First-principles data

Lu2C3N6 [R-3c] | HSE06 | mass density: 4.598 g/cm³ | mean nearest-neighbor separation: 1.413 angstrom | a: 6.327 angstrom | unit-cell edge length c: 29.38 angstrom | average Lu-site bond length (6 nearest neighbors): 2.315 angstrom [lab value: a = 6.267, c = 29.367 Å (293 K, diffraction)]
InB3As2Sb2 [C2] | r²SCAN | mass density: 5.862 g/cm³ | mean nearest-neighbor separation: 2.218 angstrom | a: 11.76 angstrom | lattice parameter b: 5.380 angstrom | unit-cell edge length c: 5.391 angstrom | angle β between the conventional lattice vectors a and c: 116.1 °
HfVW [P4/nmm] | PBEsol | mass density: 13.85 g/cm³ | mean nearest-neighbor separation: 2.689 angstrom | a: 3.141 angstrom | unit-cell edge length c: 10.04 angstrom | average Hf-site bond length (14 nearest neighbors): 3.110 angstrom
MgZrRuCu [P4mm] | r²SCAN | mass density: 7.042 g/cm³ | mean nearest-neighbor separation: 2.719 angstrom | a: 3.261 angstrom | unit-cell edge length c: 6.213 angstrom | average Cu-site bond length (14 nearest neighbors): 2.976 angstrom
LuPd4In [F-43m] | r²SCAN | mass density: 11.26 g/cm³ | mean nearest-neighbor separation: 2.800 angstrom | a: 7.502 angstrom | average Pd-site bond length (6 nearest neighbors): 2.652 angstrom
Hg3S2Se [P-4m2] | r²SCAN | mass density: 7.585 g/cm³ | mean nearest-neighbor separation: 2.596 angstrom | a: 4.256 angstrom | unit-cell edge length c: 18.00 angstrom | average Hg-site bond length (4 nearest neighbors): 2.604 angstrom
NbPtMo2S8 [P-6m2] | rVV10 | mass density: 5.278 g/cm³ | mean nearest-neighbor separation: 2.465 angstrom | a: 3.306 angstrom | unit-cell edge length c: 24.47 angstrom | average Nb-site bond length (6 nearest neighbors): 2.489 angstrom
PbSi3CGe3 [Pmm2] | r²SCAN | mass density: 5.323 g/cm³ | mean nearest-neighbor separation: 2.185 angstrom | a: 3.889 angstrom | lattice parameter b: 7.626 angstrom | unit-cell edge length c: 5.484 angstrom | average Pb-site bond length (2 nearest neighbors): 2.379 angstrom
Ti6GeSi [P-6m2] | r²SCAN | mass density: 5.137 g/cm³ | mean nearest-neighbor separation: 2.755 angstrom | a: 5.649 angstrom | unit-cell edge length c: 4.538 angstrom | average Ge-site bond length (12 nearest neighbors): 2.799 angstrom
CsRbLi2Mg2O4 [Cm] | r²SCAN | mass density: 3.911 g/cm³ | mean nearest-neighbor separation: 2.177 angstrom | a: 10.90 angstrom | lattice parameter b: 3.441 angstrom | unit-cell edge length c: 8.671 angstrom | angle β between the conventional lattice vectors a and c: 115.8 °
Ba2GaSi5In2 [Amm2] | PBEsol | mass density: 5.222 g/cm³ | mean nearest-neighbor separation: 2.744 angstrom | a: 6.743 angstrom | lattice parameter b: 6.763 angstrom | unit-cell edge length c: 9.964 angstrom | mean interatomic distance between gallium and its 4 nearest neighbouring atoms: 2.614 angstrom
Hf2Si2TeSe [P4mm] | PBEsol | mass density: 8.879 g/cm³ | mean nearest-neighbor separation: 2.694 angstrom | a: 3.588 angstrom | unit-cell edge length c: 9.001 angstrom | average Hf-site bond length (8 nearest neighbors): 2.783 angstrom
Ta5Pd [P4/mmm] | PBEsol | mass density: 16.30 g/cm³ | mean nearest-neighbor separation: 2.807 angstrom | a: 3.282 angstrom | unit-cell edge length c: 9.564 angstrom | average Pd-site bond length (8 nearest neighbors): 2.808 angstrom
SrCa2Cd [P4mm] | r²SCAN | mass density: 3.038 g/cm³ | mean nearest-neighbor separation: 3.508 angstrom | a: 4.003 angstrom | unit-cell edge length c: 9.560 angstrom | average Cd-site bond length (8 nearest neighbors): 3.402 angstrom
SrIrZnGa [R3m] | r²SCAN | mass density: 7.649 g/cm³ | mean nearest-neighbor separation: 2.679 angstrom | a: 4.333 angstrom | unit-cell edge length c: 16.62 angstrom | average Ir-site bond length (6 nearest neighbors): 2.556 angstrom
YFe2S3 [P-3m1] | PBEsol (remark: not the ground state) | mass density: 4.964 g/cm³ | mean nearest-neighbor separation: 2.507 angstrom | a: 3.686 angstrom | unit-cell edge length c: 8.439 angstrom | average Fe-site bond length (6 nearest neighbors): 2.490 angstrom
N4IBr3Cl4 [P-1] | r²SCAN+D3(BJ) | mass density: 2.739 g/cm³ | mean nearest-neighbor separation: 1.978 angstrom | a: 7.561 angstrom | lattice parameter b: 7.594 angstrom | unit-cell edge length c: 7.839 angstrom | mean interatomic distance between bromine and its 2 nearest neighbouring atoms: 2.400 angstrom
Al3InNP3 [Cm] | r²SCAN | mass density: 3.330 g/cm³ | mean nearest-neighbor separation: 2.161 angstrom | a: 12.37 angstrom | lattice parameter b: 3.800 angstrom | unit-cell edge length c: 6.519 angstrom | angle β between the conventional lattice vectors a and c: 99.85 °
NbB [Pnma] | r²SCAN | mass density: 7.536 g/cm³ | mean nearest-neighbor separation: 2.146 angstrom | a: 6.146 angstrom | lattice parameter b: 3.172 angstrom | unit-cell edge length c: 4.688 angstrom | average Nb-site bond length (7 nearest neighbors): 2.438 angstrom [lab value: NbB (orthorhombic, Cmcm): density = 7.6 g/cm³ (theoretical density)]
AgGa2Ge5 [Fmmm] | PBEsol | mass density: 6.996 g/cm³ | mean nearest-neighbor separation: 2.869 angstrom | a: 8.040 angstrom | unit-cell edge length c: 8.804 angstrom | average Ge-site bond length (12 nearest neighbors): 2.952 angstrom
Ta3Au [P4/mmm] | r²SCAN | mass density: 17.31 g/cm³ | mean nearest-neighbor separation: 2.836 angstrom | a: 3.374 angstrom | unit-cell edge length c: 6.236 angstrom | average Ta-site bond length (14 nearest neighbors): 3.033 angstrom
BaSr5Ni2O8 [C2] | HSE06 | mass density: 5.323 g/cm³ | mean nearest-neighbor separation: 2.191 angstrom | a: 11.33 angstrom | lattice parameter b: 7.566 angstrom | unit-cell edge length c: 6.746 angstrom | angle β between the conventional lattice vectors a and c: 117.7 °
β-FeB | r²SCAN | mass density: 6.793 g/cm³ | mean nearest-neighbor separation: 1.956 angstrom | a: 5.484 angstrom | lattice parameter b: 2.919 angstrom | unit-cell edge length c: 4.072 angstrom | average Fe-site bond length (7 nearest neighbors): 2.165 angstrom [lab value: density = 6.7 g/cm³ (orthorhombic), a = 5.501, b = 2.948, c = 4.06 Å (powder X-ray diffraction, on the paper's own axes)]
Au2RuBr6 [R-3] | r²SCAN+rVV10 | mass density: 6.996 g/cm³ | mean nearest-neighbor separation: 2.555 angstrom | a: 6.833 angstrom | unit-cell edge length c: 17.16 angstrom | average Au-site bond length (6 nearest neighbors): 2.790 angstrom